First-principles data

## hollandite KIr4O8 (I4/m), +1% uniaxial strain along [001]
MACE-MPA-0 (machine-learned potential) results
V/N: 12.6 Å^3/atom
observed: unstrained KIr4O8 (I4/m): volume 12.23 Å³/atom (110 K, diffraction)

## ZrPtS2Se2, freestanding sheet, +0.75% uniaxial strain in its plane, at right angles to a shortest lattice vector
revPBE results
me*: 0.50 m_0

## Li8HfO6 (R-3), +3.6% biaxial strain in the (0001) plane
PBEsol results
direction-averaged hole mass mh (harmonic mean): 1.248 m_0
energy difference ΔE with respect to the unstrained lattice: 12.83 meV/atom
average in-plane stress (tensile positive): 6.597 GPa

## B2 AlCo
LDA results
remark: doubtful
avg. Fermi velocity vF: 3.056 10⁵ m/s